ordered Cd0.6Zn0.4Te0.8Se0.2 (Cm), at 3 GPa; PET-OMat-S (machine-learned potential); volume: 30.0 Å³ per atom
Ag3PSe4 (Pmn21), +1.6% biaxial strain in the (100) plane, other dimensions held; r2SCAN; computed smallest direct gap: 0.871 eV
HfNb5MoN7 (I4mm); MACE-MPA-0 (machine-learned potential); elastic constant C44: 74.23 GPa; Poisson's ratio (Hill average): 0.340; longitudinal speed of sound in a polycrystal: 7.087 km/s; transverse speed of sound in a polycrystal: 3.486 km/s; elastic Debye temperature: 522.4 K
MoPt2Se6 (C2/m); r2SCAN+rVV10; magnetic moment: 0.23 μB per atom
Ga4AlB3P8 (Pmm2); HSE06; computed band gap: 1.19 eV
ZrS (zirconium monosulfide) (P-62m); PBEsol; bulk modulus: 129 GPa
Ba2HfSTe2Se (Immm); r2SCAN; electron effective mass: 0.27 electron masses
Ta2IrNi8 (C2/m), +1.5% biaxial strain in the (001) plane; r2SCAN; density of states within about 0.4 eV of the Fermi level: 0.981 states/eV per atom; energy relative to the unstrained cell: 6.139 meV/atom; mean in-plane stress, positive in tension: 5.332 GPa
GaBiSe2 (C2/c); MACE-MPA-0 (machine-learned potential); volume: 26.3 Å³ per atom
B6P5As (Cm); PET-MAD-S 1.6 (machine-learned potential); elastic Debye temperature: 949.7 K
IrSn2 (I4/mcm), on the lattice of CoSn2; r2SCAN; mean distance to the nearest neighbour: 2.732 Å; mean distance from the Ir site to its 10 nearest neighbours: 2.735 Å
GdMnSi (P4/nmm); PBEsol+DMFT (remark: 4f levels left out); computed band gap: 0.00 eV
ordered Cd0.8Hg0.2Te0.4Se0.6 (Cm), +3% biaxial strain in the (100) plane; PBEsol; volume: 31.7 Å³ per atom
CoNi5Cu10 (Cmmm); TM; magnetic moment: 0.17 μB per atom
IrF4 (iridium(IV) fluoride) (Fdd2), at 5 GPa; PBEsol; magnetic moment: 0.20 μB per atom
NiPdIn2 (Pmmm), P4/mmm order; HSE06; density of states within about 0.4 eV of the Fermi level: 0.303 states/eV per atom
beta-tungstic oxide (Pbcn), +1.2% uniaxial strain along [001]; WC; computed smallest direct gap: 1.356 eV; vs expt.: unstrained WO3 (P21/c): smallest direct gap 3.5 eV (direct optical gap, photoelectrochemical)
Pt5PdSe12 (C2/m); r2SCAN+D3(BJ); computed band gap: 0.00 eV
Zr2Ag2Ga3Sn (Fmmm); LDA; computed band gap: 0.00 eV
NiCu5 (P2/m); PBEsol+DMFT; largest lasting moment of a d shell in the paramagnet: 0.150 μB; largest instantaneous moment of a d shell: 0.973 μB; mass enhancement of the quasiparticles: 1.325
RbKHgSb (P-6m2); revTPSS (remark: doubtful: it includes the strain energy of another functional's geometry); formation energy: -0.26 eV per atom
Hf4CO (Cmmm); PBEsol; volume: 15.5 Å³ per atom
HfAlN (P4/nmm); PBEsol; density of states within about 0.2 eV of the Fermi level: 0.307 states/eV per atom; shear modulus (Hill average): 91.87 GPa; Young's modulus (Hill average): 225.9 GPa; elastic constant C11: 336.1 GPa; elastic constant C12: 151.5 GPa; elastic constant C13: 74.62 GPa
C4H11NO2S (Pmn21); LDA; computed band gap: 6.21 eV
TiNbMo2O6 (R3); MS0; largest spin moment on one atom: 1.840 μB
Cs6BiSbTe6 (R3m); r2SCAN; formation energy: -0.96 eV per atom
Ca2NiAu3Ga4 (P-4m2), +2.4% biaxial strain in the (100) plane; r2SCAN (remark: doubtful); energy relative to the unstrained cell: 8.962 meV/atom
SrCuO2 (Cmcm), -1% uniaxial strain along [010]; HISS (remark: doubtful); computed band gap: 1.53 eV; vs expt.: SrCuO2 (Cmcm): optical gap 1.42 eV (roughly, for light polarised along the Cu–O chains, at 300 K, by optical absorption and photoreflectance, on a single crystal)
LaLuCu2O5 (Cm), +3.6% uniaxial strain along [010]; HSE06; computed band gap: 0.00 eV
ordered ZnSnSe1.5Te0.5 (P4mm); r2SCAN; density of states within about 0.2 eV of the Fermi level: 0.140 states/eV per atom
Mo2CrPtN (P4/mmm); MN15-L (remark: doubtful); magnetic moment: 0.19 μB per atom
CuZn2P2O8 (P-1), -3.6% biaxial strain in the (100) plane, other dimensions held; PBEsol+DMFT; largest lasting moment of a d shell in the paramagnet: 0.863 μB; largest instantaneous moment of a d shell: 0.938 μB